Simulation summary

Task: estimate the r2SCAN+rVV10 result for ordered W0.5Mo0.5S2 [R3m].
Answer: formation enthalpy -1.03 eV atom⁻¹

Q: What does r2SCAN+rVV10 give for Al3 Co2 Cu3 Ni1 Zn3 [Cmm2]?
A: The formation enthalpy is -0.26 eV atom⁻¹.

Q: What does r2SCAN+rVV10 give for Pb1 Zr3 [P63/mmc]?
A: The formation enthalpy is -0.25 eV atom⁻¹.

Q: What does MACE-MPA-0 (machine-learned potential) give for Al1 Ca1 Mg1 Zn2 [I-4m2]?
A: The frequency of the lowest Γ-point optical mode (negative values denote imaginary frequencies) is 94.38 cm⁻¹.

Task: estimate the HISS+SOC result for Mg4 Se2 Sn1 Te3 [R3m] (+2% biaxial strain in the (0001) plane).
Answer: theoretical band gap 0.48 eV

Q: What does HSE06 give for As2 Ba1 Ni2 [C2/m]?
A: The electronic DOS in a window of about ±0.2 eV centered on the Fermi energy is 0.478 states/eV per atom.

Task: estimate the r²SCAN result for ZrHf2O6 [Cm] (remark: without LO-TO splitting).
Answer: ω_max(Γ) 768 cm⁻¹

Q: What does r²SCAN give for Cd1 Cl3 F1 K2 [Immm]?
A: The ⟨ε∞⟩ is 2.536 and the directionally averaged long-wavelength refractive index is 1.592.

Task: estimate the HSE06 result for Au2 Ca1 Ge1 S4 [I222].
Answer: frequency of the lowest Γ-point optical mode (negative values denote imaginary frequencies) 40.56 cm⁻¹

Q: What does SevenNet-l3i5 (machine-learned potential) give for HgSe [P3221] (-0.75% uniaxial strain along [1-100])?
A: The volume is 28.9 A^3/atom.
When unstrained HgSe (F-43m) is measured, the volume is 28.15 Å³/atom (diffraction).

Q: What does HSE12 give for Ag1 Ba1 Cu1 S4 V1 [C2]?
A: The volume is 23.3 A^3/atom.

Q: What does HSE06 give for Y3CuZn3Si2 [P-62m] (remark: doubtful: it includes the strain energy of another functional's geometry)?
A: The formation enthalpy is -0.65 eV atom⁻¹.

Task: estimate the GGA-PBEsol result for YTaGe [P4/nmm] (on the lattice of YZrGe).
Answer: theoretical band gap 0.00 eV

Q: What does PET-OMat-S (machine-learned potential) give for ZrTiRh [P4/nmm] (remark: without LO-TO splitting)?
A: The ω_max(Γ) is 291 cm⁻¹.

Task: estimate the mTASK result for N2 S1 Zr2 [P-3m1] (-1.6% uniaxial strain along [0001]).
Answer: theoretical band gap 1.41 eV
Measurements on N2 S1 Zr2 (P63/mmc) find an optical gap of 2.9 eV (film, nanostructure, 99 nm, ellipsometry).

Q: What does r²SCAN give for Al1 As7 Bi1 Ga7 [R3m]?
A: The formation enthalpy is -0.39 eV atom⁻¹.

Q: What does r²SCAN give for ZnAl4Si [I41/amd]?
A: The resistivity ρ at 300 K is 14.0 micro-ohm cm.

Task: estimate the GGA-PBEsol result for Ge3C [R-3m] (+2.4% biaxial strain in the (0001) plane).
Answer: electronic DOS in a window of about ±0.2 eV centered on the Fermi energy 0.084 states/eV per atom, strain energy 11.92 meV per atom and average in-plane normal stress (+ tensile, − compressive) 4.507 GPa

Q: What does PET-OMAD-S+D3(BJ) (machine-learned potential) give for ordered Hg0.6Zn0.4Te [I-4m2]?
A: The G_Hill is 14.41 GPa, the Hill-averaged Young's modulus is 39.41 GPa, the elastic stiffness constant C11 is 73.20 GPa, the elastic stiffness constant C12 is 31.04 GPa, the elastic stiffness constant C13 is 44.30 GPa and the elastic stiffness constant C33 is 60.72 GPa.

Q: What does r²SCAN give for Al4 Cu1 Ni3 [P4/mmm]?
A: The electronic DOS in a window of about ±0.2 eV centered on the Fermi energy is 0.305 states/eV per atom.

Task: estimate the GGA-PBEsol result for Ba2 Se3 [P-1].
Answer: formation enthalpy -1.64 eV atom⁻¹

Q: What does rVV10 give for LaPtI [P-3m1] (+0.75% biaxial strain in the (0001) plane)?
A: The volume is 33.4 A^3/atom.

Q: What does r2SCAN+D3(BJ)-ATM give for hexagonal LiO [P63/mmc] (+4.5% shear strain between [0001] and [11-20])?
A: The strain energy is 2.211 meV per atom and the tangential stress is 2.009 GPa.

Task: estimate the GGA-PBEsol result for beta-WB [Cmcm] (+0.5% uniaxial strain along [001]).
Answer: electronic DOS in a window of about ±0.2 eV centered on the Fermi energy 0.392 states/eV per atom, average band velocity magnitude at EF 6.725 10⁵ m/s, strain energy 0.336 meV per atom and uniaxial stress (+ tensile, − compressive) 2.065 GPa